| crystal | space group | system | expt. | theory | remark | result |
|---|---|---|---|---|---|---|
| calcium magnesium titanium oxide Ca₃MgTi₄O₁₂ | Pm, #6 | - | - | BEEF-vdW | - | volume 11.4 Å³ per atom |
| strontium aluminum antimonide Sr₆AlSb₂ | P6̄2m, #189 | - | - | DFT (PBEsol) | - | lattice constant a 8.617 Å; lattice constant c 5.082 Å; density 4.046 g/cm³; mean distance to the nearest neighbour 3.385 Å; shortest distance between two atoms 3.277 Å |
| Na₆AsBi | P6̄m2, #187 | - | - | PET-MAD-S 1.6 (machine-learned potential) | without LO-TO splitting | highest zone-center phonon frequency 211 cm⁻¹ |
| rubidium silver oxide RbAgO₂ | Pmmm, #47 | N_O defect, site fraction 1/16 | - | DFT-LDA | - | net spin moment of the cell 1 μB; largest spin moment on one atom 0.981 μB |
| niobium nickel selenide NbNi₃Se₄ | P4̄3m, #215 | Pt_Ni defect, site fraction 1/12 | - | DFT (PBEsol) | - | density of states within about 0.4 eV of the Fermi level 0.842 states/eV per atom; net spin moment of the cell 0.000 μB; largest spin moment on one atom 0.000 μB |
| PdSeO₃ | C2/m, #12 | two-dimensional (2D) nanosheet, 2-layer | PdSeO3 (P21/m): optical gap = 2.71 eV (nanostructure, 2 layers, UV-vis absorption) | rVV10 | - | calculated band gap 0.47 eV |
| cesium sodium manganese hydride Cs₂NaMnH₆ | P3̄m1, #164 | Csᵢ (q = 0) defect, 60-atom supercell | - | r²SCAN+rVV10 | - | calculated widest gap near the Fermi level 1.006 eV; calculated gap between filled and empty levels 0.000 eV |
| Sr-Ca compound Sr₁₁Ca | P4/mmm, #123 | Vac_Sr (q = 0) defect (site 2 of 5), supercell of 24 atoms, under strontium-rich conditions | - | r2SCAN meta-GGA | - | formation energy 1.18 eV |
| CuC4NH3I | P-1 | - | - | r²SCAN+D3(BJ) | doubtful | hole mass (harmonic mean over directions) 2.135 m_e |
| TaCuZn2 | P4mm | - | - | PET-OMat-S (machine-learned potential) | - | volume 14.7 Å³ per atom |
| rubidium sodium ruthenium fluoride Rb₂NaRuF₆ | Fm3̄m, #225 | (110) face, film thickness 12.0 Å | - | r²SCAN+D3(BJ) | - | electron affinity 4.00 eV |
| Ta-V-Mo compound TaV₈Mo | C2/m, #12 | - | - | MACE-MPA-0 (machine-learned potential) | - | bulk modulus 186 GPa |